Computed values

Task: estimate the GW (G0W0 from PBE) result for zinc-blende GaN (F-43m) (+0.75% uniaxial strain along [001]).
Answer: computed minimum vertical band gap 2.381 eV
When unstrained GaN (zincblende, F-43m) is measured, the band gap is 3.28 eV (0 K).

Q: What does MEAM (force field) give for Pd (Fm-3m) (-0.5% uniaxial strain parallel to [111])?
A: The atomic volume is 15 A^3/atom.
In experiments on unstrained Pd (Fm-3m), the volume is 14.75 Å³/atom (diffraction).

Task: estimate the LDA result for HfSSe (P3m1) (+4.5% uniaxial strain parallel to [0001]).
Answer: computed minimum vertical band gap 1.401 eV

Q: What does HSE03 give for NaAsSe2 (R-3m) (keeping the AgAsSe2 lattice)?
A: The computed band gap E_g is 1.1 eV.
As measured, unstrained NaAsSe2 (Pc) has a band gap of 1.75 eV (powder, optical absorption edge).

Task: estimate the PBEsol result for L11 NiCu (R-3m) (remark: doubtful).
Answer: DOS near E_F (about ±0.2 eV) 0.845 states/eV per atom and spin polarisation near the Fermi level -25.73 %

Task: estimate the PET-MAD-S 1.6 (machine-learned potential) result for Sn3SiGe4 (P-43m).
Answer: Hill shear modulus 29.22 GPa, Young's modulus (Voigt–Reuss–Hill average) 74.42 GPa, second-order elastic constant C11 82.57 GPa, second-order elastic constant C12 40.88 GPa and second-order elastic constant C44 36.64 GPa

Task: estimate the PBEsol result for Ga2AlP2As (P3m1).
Answer: polycrystalline transverse sound velocity 3.445 km/s and Debye temperature from elastic constants 412.7 K

Task: estimate the PBE result for Ge5HfN8 (Pm).
Answer: computed minimum vertical band gap 1.545 eV